Calculated properties

We ran HISS+SOC on the (112̄0) facet of BaCu₂Se₂ (P3̄m1) (t_film = 4.2 Å) and found that its theoretical minimum direct energy gap is 2.352 eV. Experimentally, BaCu2Se2 (Pnma) has an optical gap of 1.8 eV (roughly, at room temperature, by optical transmission and diffuse reflectance, on a polycrystal). We ran HISS on the (110) facet of Pb₃Sn₂SeTe₄ (I4/mmm) (t_film = 12.6 Å) and found that its theoretical minimum direct energy gap is 0.967 eV. We ran HISS on the (001) facet of ScBiO₃ (P2₁/c) (t_film = 11.3 Å) and found that its theoretical minimum direct energy gap is 4.695 eV. We ran PBEsol on ordered YSc₀.₅Al₀.₅N₂ (C2/m) and found that its theoretical minimum direct energy gap is 1.135 eV.